formula, space group, case, method, theoretical band gap [eV], observed
Sc2VPO8, #119, 1 + 1 superlattice, HSE06, 4.5, "ScV0.5P0.5O4 (alloy, I41/amd): band gap 3.46 eV (295 K, diffuse reflectance)"